First-principles data

Compound & Symmetry & System & Method & Remark & Result & expt. \\
\hline
AuAlS2 & I4/mcm & on the lattice of InAlS2 & AM05 & - & softest optical mode frequency at q = 0 (negative if unstable) -141.5 1/cm & - \\
Zr4CN3 & R-3m & +3% shear strain between [0001] and [1-100] & PET-MAD-S 1.6 (machine-learned potential) & - & softest optical mode frequency at q = 0 (negative if unstable) 109.6 1/cm & - \\
rhombohedral CsAuF6 & R-3m & -0.5% biaxial strain parallel to (0001) & PBE0-1/3+SOC & - & atomic volume 19.5 Å³ per atom & - \\
BeMn2O3 & Imm2 & - & PBEsol+DMFT & not the ground state & largest lasting magnetic moment of any d shell in the paramagnetic regime 4.803 μ_B; instantaneous d-shell moment (maximum over sites) 4.823 μ_B & - \\
orthorhombic ordered W0.5Mo1.5Nb & Amm2 & - & DFT-PBEsol & - & resistivity ρ at 300 K 4.4 μΩ cm & - \\
cubic Rb2HgSe & Fm-3m & - & vdW-DF2 & doubtful & directional harmonic mean hole mass ⟨1/m_h*⟩⁻¹ 0.937 mₑ & - \\
orthorhombic BaZnO2 & Cmcm & - & DFT (r2SCAN) & - & crystal density 6.291 g/cm3; average nearest-neighbor distance 2.172 Å; a 3.478 Å; lattice constant b 11.99 Å; lattice parameter c 5.945 Å; average bond length from Ba to its 7 closest atoms 2.806 Å & - \\
trigonal In2Al4N3As3 & P3m1 & - & N12 & - & formation enthalpy -0.19 eV per atom & - \\
hexagonal NaAgTe & P63/mmc & - & DFT (r2SCAN) & - & formation enthalpy -0.63 eV per atom & - \\
rhombohedral MgGe2Zn4O7 & R3m & - & DFT (r2SCAN) & - & effective mass of electrons 0.83 mₑ & - \\
orthorhombic La3PAs2 & Immm & - & vdW-DF-cx & - & density of states within about 0.2 eV of the Fermi energy 0.097 states/eV per atom & - \\
tetragonal Ca3AgIn2 & P4/mmm & - & LAK & - & atomic volume 28.7 Å³ per atom & - \\
trigonal Si2CGe & P3m1 & under biaxial strain of +2.4% in the (0001) plane, other dimensions fixed & DFT (r2SCAN) & doubtful & ρλ along the c-axis 91.78 10⁻¹⁶ Ω m² & - \\
CuAsSe & P-3m1 & - & PET-OMat-S (machine-learned potential) & - & formation enthalpy -0.07 eV per atom & - \\
triclinic Cu3Ag3O2 & P1 & - & MS-B86bl & - & density of states within about 0.4 eV of the Fermi energy 0.290 states/eV per atom & - \\
tetragonal LaBi2O4Br & P4/mmm & uniaxially strained by +1.6% along [100] & DFT (LDA) & - & calculated E_g 0.98 eV & - \\
tetragonal ordered Ba0.5Sr0.5Cu & P4/mmm & - & DFT-PBEsol & - & resistivity ρ at 300 K 33.6 μΩ cm & - \\
Rh2Bi2SeS & P21 & - & r²SCAN+SOC & - & alloy formation enthalpy from the P213 parent compounds RhBiSe and RhBiS 8.437 meV/atom & - \\
half-Heusler TiPtGe & F-43m & - & DFT-PBEsol & - & Voigt–Reuss–Hill shear modulus 64.66 GPa; Hill Young's modulus E_H 172.0 GPa; elastic constant C11 224.9 GPa; elastic constant C12 139.9 GPa; elastic constant C44 85.72 GPa; VRH Poisson's ratio 0.330 & - \\
orthorhombic CdZn2S2Se & C222 & +0.5% biaxial strain parallel to (001) & Stillinger-Weber (force field) & doubtful: it relaxed to a cell whose proportions differ from the given one's by over 8% & atomic volume 21.4 Å³ per atom & - \\
monoclinic Sr6S5 & C2/m & - & N12 & - & calculated minimum direct band gap 0.338 eV & - \\
cubic CaSi2 & P4332 & - & DFT (LDA) & doubtful: it includes the strain energy of another functional's geometry & formation enthalpy -0.38 eV per atom & CaSi2 (6-layer polytype, R-3m): formation enthalpy -113.4 kJ/mol, or -0.3918 eV/atom (powder, 298 K, Knudsen effusion mass spectrometry and microbalance) \\
hexagonal Ba2AgAuAs2 & P-6m2 & - & DFT-PBEsol & - & softest optical mode frequency at q = 0 (negative if unstable) 57.75 1/cm & - \\
trigonal NiAuPb2 & P-3m1 & -2.4% biaxial strain parallel to (10-10) & DFT (LDA) & doubtful & strain energy per atom 10.41 meV/atom & - \\